DFT results

Ba3Gd2P4S16 in Pbcn was studied in LDA, where its volume equals 23 Å³ per atom. In experiments on it, the volume is 24.87 Å³/atom (293 K, diffraction).
Within HSEsol, B2 BrTl is found to have a computed least direct gap of 2.30 eV. As measured, it has a smallest direct gap of 3.05 eV (optical).
CeNaP2Se6 in P21/c, No. 14 was studied in AM05, where its formation energy equals -0.7 eV per atom.
GdAl2 in Fd-3m was studied in HSEsol, where its elastic constant C33 equals 185 GPa, its elastic constant C44 equals 65.9 GPa and its elastic constant C66 equals 65.9 GPa. Measurements on it find a C44 of 64.61 GPa (4 K, measured elastic constants).
CdP2Si chalcopyrite was studied in OFR2, where its bulk modulus equals 82 GPa. Experimentally, it has a bulk modulus of 97 GPa (chalcopyrite).
Within B3LYP, half-Heusler ZrNiSn in F-43m (on the r2SCAN structure) is found to have a computed least direct gap of 1.64 eV. When ZrNiSn (F-43m) is measured, the smallest direct gap is 1.0 eV (half-Heusler, single crystal, optical reflectivity with Kramers-Kronig analysis).
Within SCAN, GaInO3 II is found to have a formation energy of -1.9 eV per atom.
Within RPBE, rock-salt OV in Fm-3m, No. 225 (remark: in its own antiferromagnetic order) is found to have a net magnetic moment of 0.0 μB per atom.